crystal & space group & case & method & remark & result & observed \\
\hline
BaSrZrTiO$_{6}$ & F$\bar{4}$3m, no. 216 & - & LDA & - & atomic volume 12.9 Å^3/atom & - \\
CsGaS2-mC16 & C2/c & - & GGA-PBE & - & cell length a 7.716 Å; cell length b 12.41 Å; c lattice constant 5.983 Å & a = 10.622, b = 10.616, c = 16.17 Å (powder, X-ray diffraction, on the paper's own axes) \\
HfZr$_{2}$N$_{3}$ & Immm, no. 71 & (001) surface, slab thickness = 9.6 Å & GGA-PBE & doubtful: it includes the strain energy of another functional's geometry & surface energy per unit area 2.47 J/m2 & - \\
GeSb2SeTe3 & R3m & sheet, 1 layer & r2SCAN+rVV10 & doubtful & ionization potential 4.83 eV & - \\
CdInS$_{2}$Br & C2/m, no. 12 & - & GGA-PBE & - & average distance from In to its 5 nearest neighbors 2.650 Å & - \\
PbTe & P63/mmc & - & GGA-PBEsol & - & E$_{form}$ -0.32 eV atom⁻¹ & PbTe (Fm-3m): formation enthalpy = -0.366 eV/atom (298 K) \\
CaCo$_{2}$O$_{4}$ & Cmcm, no. 63 & - & r²SCAN & - & mean density of states in a window of roughly ±0.4 eV centred on E$_{F}$ 0.100 states/eV per atom & - \\
fluorite CdF$_{2}$ & Fm$\bar{3}$m, no. 225 & (111) surface, slab thickness = 9.5 Å & HSE06@PBE & - & electron affinity (EA) 4.85 eV & CdF2 (fluorite, Fm-3m): electron affinity = 4 eV (single crystal, photoemission yield) \\
ScTi$_{3}$N$_{4}$ & Cmmm, no. 65 & substitutional C on the N site (next to 1 Sc and 5 Ti), 12.5% C-doped & RPBE & - & mean density of states in a window of roughly ±0.4 eV centred on E$_{F}$ 0.338 states/eV per atom & - \\
In$_{2}$GaAlN$_{4}$ & R3m, no. 160 & (11$\bar{2}$0) surface, slab thickness = 5.0 Å & SCAN & doubtful: it includes the strain energy of another functional's geometry & surface energy per unit area 1.67 J/m2 & - \\
TaC & - & film with its surfaces parallel to the (001) planes, around 9 angstroms thick, outermost tantalum swapped out for titanium & LDA & - & workfunction 4.40 eV & - \\
TiPt$_{2}$S$_{2}$Se$_{4}$ & P3m1, no. 156 & - & LDA & - & E$_{form}$ -0.71 eV atom⁻¹ & - \\
B3N2P & Cm & S substituting for N (site 1 of 4), 1 in 12 & GGA-PBEsol & - & cell length a 10.31 Å; cell length b 2.787 Å; c lattice constant 6.830 Å; mean dopant–neighbour distance over the 4 closest atoms 1.890 Å; ΔV$_{atom}$/V$_{atom}$ 3.445 % & - \\
PtPdGeSi & Pmc21 & (010) surface, 18.5 Å film & vdW-DF-cx & - & mean density of states in a window of roughly ±0.2 eV centred on E$_{F}$ 0.393 states/eV per atom & - \\
Pb$_{2}$ScTaO$_{6}$ & Amm2, no. 38 & neutral native Sc interstitial, 30 atoms per supercell, pure elements as reference & r²SCAN & doubtful: it includes the strain energy of another functional's geometry & energy of formation 0.79 eV & - \\
Ge2BiSbTe5 & Cm & - & LDA & - & atomic volume 30.1 Å^3/atom & - \\
Cu$_{2}$NiSn & Pmn2$_{1}$, no. 31 & (100) surface, slab thickness = 8.5 Å & GGA-PBE & - & mean density of states in a window of roughly ±0.2 eV centred on E$_{F}$ 0.482 states/eV per atom & - \\
Ni$_{3}$S$_{2}$ & R32, no. 155 & (0001) surface, slab thickness = 7.0 Å & GGA-PBE & - & workfunction 5.00 eV & - \\
TiCo & P4/mmm, no. 123 & - & GGA-PBEsol & - & atomic volume 12.6 Å^3/atom & - \\
LiAgTa2O6 & R32 & - & MACE-MPA-0 (machine-learned potential) & - & Voigt–Reuss–Hill shear modulus 80.60 GPa; Hill-averaged Young's modulus 206.6 GPa; maximum zone-centre vibrational frequency of the computational cell 891.5 cm^-1; Hill-averaged Poisson ratio 0.282; polycrystalline longitudinal elastic wave velocity v$_{l}$ 5.738 km s⁻¹; transverse elastic wave velocity in the polycrystal 3.162 km s⁻¹ & - \\
Fe$_{3}$CoB$_{2}$ & Fmm2, no. 42 & (110) surface, slab thickness = 5.3 Å & LDA & - & nearest-neighbor distance averaged over all atoms 2.019 Å; height difference between the highest and lowest nuclei in the film 4.535 Å; minimum atomic pair distance r$_{min}$ 1.946 Å & - \\
MnSe & Fm$\bar{3}$m, no. 225 & (001) surface, slab thickness = 7.9 Å & GGA-PBE & not the ground state & mean density of states in a window of roughly ±0.2 eV centred on E$_{F}$ 0.317 states/eV per atom; DOS spin polarization near E$_{F}$ -27.24 %; highest spin magnetic moment among all atomic sites 4.509 Bohr magnetons & - \\
Ta$_{2}$N & P$\bar{3}$1m, no. 162 & (10$\bar{1}$0) surface, slab thickness = 13.7 Å & CHGNet 0.3.0 (machine-learned potential) & - & surface energy per unit area 1.62 J/m2 & - \\
SrMg2N2 & P-3m1 & neutral Sr interstitial, 30-atom cell & B3LYP & doubtful & net spin magnetic moment per cell 0.000 Bohr magnetons & - \\